Calculated properties

tetragonal CuCoZr$_4$ (P4/mcc), (100)-oriented surface by the study of adsorption in BEEF-vdW (on RPBE's structures) -> BEEF-vdW ensemble spread of the H* binding energy 0.09 eV
MgSb2(PO4)2(OH)2 (P1) by DFT-r2SCAN -> shear modulus G 17 GPa, modulus of elasticity 43 GPa
Ti6GaC (R-3), interstitial I by DFT-r2SCAN (remark: with the framework broken) -> I–host binding energy for a single guest atom -2.85 eV
CoSn2 (I4/mcm) by DFT-r2SCAN -> shear modulus G 67 GPa, modulus of elasticity 165 GPa
Ru2BeSi (Fm-3m), (110) surface by RPBE (remark: on (110), next to Be and Ru) -> dissociative chemisorption energy of H$_2$ with fragments on neighbouring sites at the RPBE level -0.68 eV
BiInO2 (R-3m) by HSE06 with spin-orbit coupling -> HSE06 band gap reduction due to spin-orbit coupling 0.00 eV
rhombohedral Pb$_3$Na$_6$P$_4$S$_{16}$ (R3m) by DFT-r2SCAN -> mean atomic volume 23.5 Å^3/atom; vs experiment: volume = 23.25 Å³/atom (293 K, diffraction)
monoclinic TaZrC (C2/m), (100)-oriented surface by DFT-r2SCAN -> workfunction 4.64 eV
monoclinic RhHg$_7$Cu$_{16}$Si$_8$Te$_{24}$S$_8$ (Cm), (111)-oriented surface by r2SCAN+rVV10 -> γ$_{surf}$ 0.48 J m⁻²
BaZnBiAs (I4/mmm), (114) surface by DFT-r2SCAN -> workfunction 3.14 eV
zinc-blende GaAs (F-43m) by the study of doping limits (r2SCAN+rVV10, against HSE06's band edges) -> E$_C$ − E$_F$ at the n-type doping limit -0.22 eV, p-type doping limit relative to the valence band maximum -0.94 eV, minimum of the electron and hole doping limits -0.94 eV
monoclinic Tl$_2$TeO$_2$F$_4$ (C2/m) by r2SCAN+rVV10 -> mean atomic volume 16.3 Å^3/atom
TlBi3O4Cl2 (P4/mmm) by r2SCAN+rVV10 -> shear modulus G 27 GPa, modulus of elasticity 71 GPa
monoclinic NbKOI$_4$ (C2), (100)-oriented surface by band alignment in G0W0 (on r2SCAN's bands) -> ionisation energy of the most stable surface (G₀W₀) 7.24 eV, depth of the G0W0 quasiparticle conduction band edge below the vacuum level 5.36 eV
Ca4Pd3Cu (Pmm2) by DFT-r2SCAN -> mean atomic volume 23.4 Å^3/atom
rocksalt lanthanum monosulfide (Fm$\bar{3}$m) by r2SCAN+rVV10 -> shear modulus G 43 GPa, modulus of elasticity 110 GPa
TmMoO4 (C2/c), (010) surface by DFT-r2SCAN (remark: 4f levels left out) -> ionization potential (IP) 4.64 eV
monoclinic Ga$_4$Fe$_3$ (C2/m) by DFT-r2SCAN -> bulk modulus 125 GPa
cubic Zr$_3$HfBN$_3$ (Pm$\bar{3}$m) by DFT-r2SCAN -> mean atomic volume 12.5 Å^3/atom
orthorhombic AlYGeO$_5$ (Pbam) by DFT-r2SCAN -> self-trapping energy of the hole polaron 0.74 eV, self-trapped hole (STH) level above E$_v$ 2.20 eV
tetragonal InAg$_2$BSe$_4$ (I$\bar{4}$), point defect O$_\text{i}$ by the study of a defect (r2SCAN, against HSE06's band edges) -> mid-gap defect formation energy in the most favourable chemical-potential limit 2.66 eV, ΔE$_f$ of the interstitial (E$_F$ at mid-gap, μ of the pure element) -1.34 eV
tetragonal Ti$_4$Sr$_3$BaO$_{12}$ (I4mm), point defect H$_\text{i}$ by derived from the study of a defect (r2SCAN, against HSE06's band edges), and from the study of self-trapping (r2SCAN, with the carrier's self-interaction removed) -> reaction energy for replacement of a hole by a proton -1.02 eV
monoclinic Zn$_3$TeS$_2$ (Cc) by evGW0 -> calculated band-gap energy 3.11 eV
cubic Mn$_3$Ta (Fm$\bar{3}$m) by DFT-r2SCAN -> shear modulus G 66 GPa, modulus of elasticity 165 GPa